r2SCAN run on monoclinic lutetium tantalum niobium oxide Lu₂TaNbO₈ (space group P2) finished: harmonic mean of the directional hole effective masses = 1.804 m_e, ω_max(Γ) of the simulation cell = 815.3 1/cm, formation energy referenced to the P2/c phases of LuTaO₄ and LuNbO₄ = 0.544 meV per atom
PBEsol run on LiNbO3-type ZnGeO₃ (space group R3c), +2% strain along the [112̄0] axis, no transverse cell relaxation finished: lowest zone-centre optic mode frequency (negative when imaginary) = 119.5 1/cm, one-third of the trace of the high-frequency dielectric tensor = 4.985, n_avg (long-wavelength limit, mean over directions) = 2.233
PBEsol run on orthorhombic Hf₃TiC₂N₂ (space group Pmm2), in the Hf₃ZrC₂N₂ lattice finished: electron-phonon coupling parameter = 0.394, electronic mean free path at T = 300 K = 7.974 nm
PBEsol run on rhombohedral Hf₂CTe (space group R3̄m) finished: bulk modulus B_0 = 150 GPa
mBEEF run on orthorhombic tungsten titanium molybdenum telluride WTiMo₂Te₈ (space group Pmm2) (remark: doubtful: the cell's symmetry or starting geometry may have kept it from a lower structure) finished: electronic DOS in a window of about ±0.4 eV centered on the Fermi energy = 0.464 states/eV per atom
LAK run on A15 V₃Pd (space group Pm3̄n) finished: E_f = -0.06 eV per atom
PBEsol run on L12 VPt₃, -2% [111] uniaxial strain finished: electronic DOS in a window of about ±0.2 eV centered on the Fermi energy = 1.056 states/eV per atom, spin polarization around the Fermi energy = 73.61 %, maximum spin magnetic moment on a single atom = 1.415 Bohr magnetons, strain energy per atom = 7.411 meV per atom, uniaxial stress (+ tensile, − compressive) = -8.321 GPa [lab value: unstrained VPt3 (phase not stated): ordered moment 1 μB (for V, 1.7 K, atomically ordered)]
LDA run on ε-InSe finished: calculated minimum direct energy gap = 0.162 eV [lab value: band gap 1.31 eV (4 K, near-band-edge photoluminescence peak)]
MS1 run on 4H-SiC (space group P6₃mc) finished: calculated bandgap = 2.66 eV [lab value: band gap 3.2 eV (4H, scanning tunnelling spectroscopy)]
PBEsol run on tetragonal Zr-Au-Zn compound Zr₂AuZn (space group P4mm) (remark: without LO-TO splitting) finished: highest Γ-point phonon frequency = 217 1/cm
LDA run on orthorhombic barium strontium sulfide BaSr₂S₃ (space group Immm) finished: cell volume per atom = 27.5 Å3/atom
PBEsol run on monoclinic cadmium platinum silicide CdPt₂Si₂ (space group C2/m), in the MgPt₂Si₂ lattice finished: electronic DOS in a window of about ±0.2 eV centered on the Fermi energy = 0.330 states/eV per atom
GAM run on rhombohedral cadmium mercury telluride CdHg₃Te₄ (space group R3m) finished: cell volume per atom = 39.3 Å3/atom
r2SCAN run on Ni2ZnGe (space group Fm-3m) finished: electron-phonon coupling parameter = 0.610, electronic mean free path at T = 300 K = 6.424 nm
LDA run on tetragonal Ga₂SiS (space group I4̄2d), +2% [100] uniaxial strain finished: strain energy per atom = 1.734 meV per atom, uniaxial stress (+ tensile, − compressive) = 1.390 GPa
r2SCAN run on Au2Si (space group Cmc21) finished: electronic DOS in a window of about ±0.2 eV centered on the Fermi energy = 0.119 states/eV per atom, energy difference ΔE with respect to the Fm3̄m phase = 8.46 meV per atom